Simulation summary

trigonal MgCdHgTe3 (space group P3m1, #156) by PBEsol+D3(BJ) (remark: without LO-TO splitting) → ω_max(Γ) 264 cm⁻¹
cubic PdFe (space group Pm-3m, #221) by DFT-PBEsol (remark: not the ground state; without LO-TO splitting) → ω_max(Γ) 184 cm⁻¹
trigonal InGaPAs (space group P3m1, #156), ε_[0001] = -1%, uniaxial by DFT-PBE (remark: without LO-TO splitting) → ω_max(Γ) 329 cm⁻¹
rhombohedral Cr2AlNbSe6 (space group R3, #146) by PET-OMat-S (machine-learned potential) (remark: without LO-TO splitting) → ω_max(Γ) 280 cm⁻¹
BaHgS2 (space group R-3m) by DFT-r2SCAN (remark: without LO-TO splitting) → ω_max(Γ) 370 cm⁻¹
hexagonal TiNbN2 (space group P-6m2, #187) by DFT-PBEsol (remark: without LO-TO splitting) → ω_max(Γ) 635 cm⁻¹
tetragonal BiScAl2O6 (space group I-42m, #121) by SevenNet-l3i5+D3(BJ) (machine-learned potential) (remark: without LO-TO splitting) → ω_max(Γ) 755 cm⁻¹
cubic perovskite BaZrO3 by MACE-MPA-0 (machine-learned potential) (remark: without LO-TO splitting) → ω_max(Γ) 477 cm⁻¹ [lab value: highest zone-centre phonon = 516 cm⁻¹ (cubic perovskite, single crystal, infrared reflectivity with Kramers-Kronig analysis)]
orthorhombic GaAl11 (space group Amm2, #38) by PET-MAD-S 1.6 (machine-learned potential) (remark: without LO-TO splitting) → ω_max(Γ) 330 cm⁻¹
hexagonal diamond Si (space group P63/mmc, #194), under biaxial strain of +3.6% in the (0001) plane, other dimensions fixed by DFT-r2SCAN (remark: without LO-TO splitting) → ω_max(Γ) 491 cm⁻¹ [lab value: unstrained Si (4-layer polytype, P63/mmc): highest zone-centre phonon = 516 cm⁻¹ (powder, Raman at room temperature)]
orthorhombic Fe7Ni (space group Cmmm, #65) by PET-OMat-S (machine-learned potential) (remark: without LO-TO splitting) → ω_max(Γ) 305 cm⁻¹
cubic InBaH3 (space group Pm-3m, #221) by SevenNet-0 (machine-learned potential) (remark: without LO-TO splitting) → ω_max(Γ) 390 cm⁻¹
trigonal Ag2PbAsI (space group P3m1, #156), under biaxial strain of +0.75% in the (0001) plane by DFT-PBEsol (remark: without LO-TO splitting) → ω_max(Γ) 193 cm⁻¹
Ge7Si (space group P3m1), -2.25% uniaxial strain along [11-20] by Tersoff (force field) (remark: without LO-TO splitting) → ω_max(Γ) 436 cm⁻¹
hexagonal InN, under biaxial strain of -1.5% in the (11-20) plane by DFT-PBE (remark: without LO-TO splitting) → ω_max(Γ) 551 cm⁻¹ [lab value: InN (F-43m): highest zone-centre phonon = 457 cm⁻¹ (film, Raman scattering)]
C15 ZrZn2 (space group Fd-3m, #227) by optB88-vdW (remark: without LO-TO splitting) → ω_max(Γ) 313 cm⁻¹
Ta2AsP (space group P-6m2), +3% uniaxial strain along [11-20] by DFT-r2SCAN (remark: without LO-TO splitting) → ω_max(Γ) 364 cm⁻¹
rhombohedral GeSi6C7 (space group R3m, #160) by SevenNet-0+D3(BJ) (machine-learned potential) (remark: without LO-TO splitting) → ω_max(Γ) 855 cm⁻¹
cubic IrAl2 (space group Fm-3m, #225) by DFT-r2SCAN (remark: without LO-TO splitting) → ω_max(Γ) 327 cm⁻¹
trigonal Be2ZnCd3SSe5 (space group P3m1, #156) by PET-OMAD-S (machine-learned potential) (remark: without LO-TO splitting) → ω_max(Γ) 532 cm⁻¹
trigonal Te (space group P3221) by PET-OMat-S+D3(BJ) (machine-learned potential) (remark: without LO-TO splitting) → ω_max(Γ) 136 cm⁻¹ [lab value: highest zone-centre phonon = 141.2 cm⁻¹ (powder, Raman)]
tetragonal BaAl4 (space group I4/mmm, #139) by DFT-PBEsol (remark: without LO-TO splitting) → ω_max(Γ) 339 cm⁻¹
NbSiC2 (space group R3m) by PET-MAD-S 1.6 (machine-learned potential) (remark: without LO-TO splitting) → ω_max(Γ) 770 cm⁻¹
cubic ordered Cd0.75Zn0.25S (space group P-43m, #215) by Stillinger-Weber (force field) (remark: without LO-TO splitting) → ω_max(Γ) 417 cm⁻¹